DFT results

With DFT (PBEsol), we obtain for argutite (germania) (temperature: 300, grain: 20) a lattice thermal conductivity along c at 300 K by the Boltzmann equation in PBEsol of 55.28 W/(m K). In experiments on GeO2 (P42/mnm), the thermal conductivity is 52.9 W/(m K) (film, 1100 nm, along c, 300 K, time-domain thermoreflectance).